| crystal | symmetry | system | method | remark | result | observed |
|---|---|---|---|---|---|---|
| chalcopyrite CdSnAs₂ | - | substitutional gadolinium on the cadmium site (Gd_Cd), substitution level 1/8 | HISS | - | calculated largest E_g near the Fermi energy 0.658 eV; calculated energy gap between occupied and unoccupied states 0.000 eV | undoped CdSnAs2 (I-42d): band gap 0.26 eV |
| Ti₂WC₂ | R3m | substitutional hafnium on the titanium site (Hf_Ti) (3-fold site), substitution level 1/14 | BEEF-vdW | - | ΔE_sub 0.16 eV | - |
| InBiTe₂ | R3̄m | (112̄0) surface plane, 6.7-Å-thick slab | r2SCAN meta-GGA | - | E_surf 0.40 J/m² | - |
| CaIn2TiO6 | R3 | neutral O vacancy (3-fold site), 40-atom cell | r2SCAN meta-GGA | - | max. displacement of host atoms 0.441 angstrom | - |
| Ca3IrSn3 | P-1 | - | HSEsol | - | electronic DOS in a window of about ±0.4 eV centered on the Fermi energy 0.339 states/eV per atom | - |
| Zr₂W₂C₃ | R3̄m | substitutional hafnium on the tungsten site (Hf_W), substitution level 1/8 | PET-OMat-S (machine-learned potential) | - | ΔE_sub -0.81 eV | - |
| Zr2TiNbN4 | P4mm | (110) surface, 11.1 Å film | vdW-DF3-opt2 | doubtful: it includes the strain energy of another functional's geometry | E_surf 1.56 J/m² | - |
| BeHg₃Te₄ | Amm2 | substitutional bromine on the tellurium site (Br_Te) (next to 1 Be and 3 Hg), substitution level 1/16 | BEEF-vdW | doubtful: it includes the strain energy of another functional's geometry | ΔE_sub -0.67 eV | - |
| CaAuAl | P6̄2m | (101̄0) surface plane, 12.3-Å-thick slab | DFT (PBEsol) | - | electronic DOS in a window of about ±0.2 eV centered on the Fermi energy 0.565 states/eV per atom | - |
| V₅Mo | Cmmm | (1 0 0) surface plane, 4.2-Å-thick slab | DFT (PBEsol) | - | E_surf 2.81 J/m² | - |
| Ca₄Mg | I4/m | (1 1 0) surface plane, 13.6-Å-thick slab | r2SCAN meta-GGA | - | work function 2.86 eV | - |
| Zr3NbC2N2 | P-6m2 | (11-20) surface, 7.9 Å film | DFT (PBEsol) | - | E_surf 3.17 J/m² | - |